Sc2Ni3Sn2 in R3m, neutral Ni vacancy (11-fold site), 28-atom cell by PBEsol → average DOS within approximately ±0.4 eV of the Fermi level 0.649 states/eV per atom
Ba2MgAg7 in P-4m2, #115, point defect Au(Mg), site fraction 1/4 by r²SCAN+SOC → average DOS within approximately ±0.4 eV of the Fermi level 0.357 states/eV per atom
Sr3FeN3 in P6_3/m, #176, neutral point defect V(Fe), 28 atoms per supercell by PBEsol → average DOS within approximately ±0.4 eV of the Fermi level 0.457 states/eV per atom, spin polarization around the Fermi energy -2.85 %, cell spin magnetic moment 1.825 μ_B, maximum local spin moment 1.248 μ_B
TiRuSi in Pnma by HISS → average DOS within approximately ±0.4 eV of the Fermi level 0.134 states/eV per atom
Ti2AgAl3 in R-3m, neutral He interstitial, 24-atom cell by optB86b-vdW → average DOS within approximately ±0.4 eV of the Fermi level 0.775 states/eV per atom, spin polarization around the Fermi energy -3.97 %
HoCoIn5 in P4/mmm, #123 by r²SCAN+SOC → average DOS within approximately ±0.4 eV of the Fermi level 0.577 states/eV per atom, maximum local spin moment 3.495 μ_B, magnitude of the largest atomic orbital magnetic moment 1.666 μ_B
SrPd4Si in Pmma, #51 by r2SCAN → average DOS within approximately ±0.4 eV of the Fermi level 0.325 states/eV per atom
Rb2TcF6 in P-3m1, neutral F interstitial, 27-atom cell by HSE06 (remark: doubtful: the average over energy may be far from the value at the Fermi level itself, and can even change the other way) → average DOS within approximately ±0.4 eV of the Fermi level 0.294 states/eV per atom
MgTiCu4 in F-43m, #216, point defect Hf(Ti), site fraction 1/4 by HSE06 → average DOS within approximately ±0.4 eV of the Fermi level 0.424 states/eV per atom
Mg3Hf2TaN6 in C2/m, #12 by r²SCAN+rVV10 → average DOS within approximately ±0.4 eV of the Fermi level 0.157 states/eV per atom
Ti3ZnN in Cmcm by r²SCAN+D3(BJ) → average DOS within approximately ±0.4 eV of the Fermi level 0.643 states/eV per atom
VPt3Se5Te3 in P3m1, #156 by LDA → average DOS within approximately ±0.4 eV of the Fermi level 0.409 states/eV per atom, spin polarization around the Fermi energy 47.48 %, maximum local spin moment 1.527 μ_B
Ru2CuAl3 in P4/mmm, #123 by mBEEF → average DOS within approximately ±0.4 eV of the Fermi level 0.323 states/eV per atom
Ni2Cu5Al in Pbam, #55, neutral point defect V(Cu) (site 3 of 3), 32 atoms per supercell by SOGGA → average DOS within approximately ±0.4 eV of the Fermi level 0.357 states/eV per atom
Fe3Ge in Fm-3m, #225 by PBEsol → average DOS within approximately ±0.4 eV of the Fermi level 0.882 states/eV per atom, spin polarization around the Fermi energy 1.11 %, maximum local spin moment 2.567 μ_B [measured: Fe3Ge (Pm-3m): ordered moment 2.2 μB (for Fe, by magnetisation measurements)]
Ti4Co7Ge6 in Im-3m, V substituting for Ge, 1 in 12 by optPBE-vdW → average DOS within approximately ±0.4 eV of the Fermi level 0.731 states/eV per atom
face-centered cubic Pd, point defect Nb(Pd), site fraction 1/27 by AM05 → average DOS within approximately ±0.4 eV of the Fermi level 1.440 states/eV per atom
La3RhAg2In3 in P31m, #157 by PBEsol → average DOS within approximately ±0.4 eV of the Fermi level 0.873 states/eV per atom
BaCaAg2Zn2 in C2/m, #12, point defect Sr(Ca), site fraction 1/4 by PBEsol (remark: doubtful: it relaxed to a cell whose proportions differ from the given one's by over 8%) → average DOS within approximately ±0.4 eV of the Fermi level 0.627 states/eV per atom
ScRuAl5 in P4/mmm, #123 by WC → average DOS within approximately ±0.4 eV of the Fermi level 0.379 states/eV per atom
Ca2Au3Zn6 in P31m, #157, neutral point defect Zn(Au), 33 atoms per supercell by HSE06 → average DOS within approximately ±0.4 eV of the Fermi level 0.345 states/eV per atom
Pd6Ge2As in P31m, #157 by r²SCAN+rVV10 → average DOS within approximately ±0.4 eV of the Fermi level 0.245 states/eV per atom
ZrTa5Al2C4 in P-3m1, #164, vanadium substitutional on Ta (site 3 of 3), site fraction 1/20 by PBEsol → average DOS within approximately ±0.4 eV of the Fermi level 0.283 states/eV per atom
LaPt4Pd in P-6m2, #187, point defect Li(Pd), site fraction 1/6 by HSE12s → average DOS within approximately ±0.4 eV of the Fermi level 0.485 states/eV per atom
TaNb4VC3 in P3m1, #156, point defect Ge(C) (next to 3 Nb and 3 V), site fraction 1/12 by rev-vdW-DF2 → average DOS within approximately ±0.4 eV of the Fermi level 0.600 states/eV per atom
BaCuSi in P2_13, #198, neutral point defect V(Si), 24 atoms per supercell by r2SCAN → average DOS within approximately ±0.4 eV of the Fermi level 0.488 states/eV per atom
Zr4VC2N3 in Imm2, #44, neutral point defect v(C) (site 1 of 2), 30 atoms per supercell by r2SCAN → average DOS within approximately ±0.4 eV of the Fermi level 0.355 states/eV per atom
Y15TaIr12Au4 in I4mm, #107 by LDA → average DOS within approximately ±0.4 eV of the Fermi level 0.571 states/eV per atom
La6CuSe5 in C2/m, #12 by r²SCAN+SOC → average DOS within approximately ±0.4 eV of the Fermi level 0.614 states/eV per atom
Ni5Sn7 in I4mm by r2SCAN → average DOS within approximately ±0.4 eV of the Fermi level 0.413 states/eV per atom
CuZn2GaSe4 in R3m, #160, neutral point defect V(Zn) (site 2 of 2), 32 atoms per supercell by vdW-DF2 (remark: doubtful: the average over energy may be far from the value at the Fermi level itself, and can even change the other way) → average DOS within approximately ±0.4 eV of the Fermi level 0.175 states/eV per atom
Mg3Ag2Ga9 in C2/m by r2SCAN → average DOS within approximately ±0.4 eV of the Fermi level 0.259 states/eV per atom